When CoAl$_3$ in P4/mmm (+1.6% isotropic strain within the (001) plane) is calculated with DFT (PBEsol) (remark: without LO-TO splitting), the highest phonon wavenumber at q = 0 (without LO–TO splitting) is 312 cm⁻¹.

We ran DFT (PBE) on zincblende indium nitride (remark: without LO-TO splitting) and found that its highest phonon wavenumber at q = 0 (without LO–TO splitting) is 431 cm⁻¹. Measurements on InN (F-43m) find a highest zone-centre phonon of 457 cm⁻¹ (film, Raman scattering).

We ran DFT (PBEsol) on cubic BAs in F-43m (+3.38% shear strain between [110] and [001]) (remark: without LO-TO splitting) and found that its highest phonon wavenumber at q = 0 (without LO–TO splitting) is 707 cm⁻¹. As measured, unstrained BAs (zinc blende, F-43m) has a highest zone-centre phonon of 697.7 cm⁻¹ (single crystal, Raman spectroscopy).

We ran DFT (PBEsol) on In$_2$GaP$_3$ in Imm2 (sheared by +6.75% between the [010] and [001] axes) (remark: without LO-TO splitting) and found that its highest phonon wavenumber at q = 0 (without LO–TO splitting) is 365 cm⁻¹.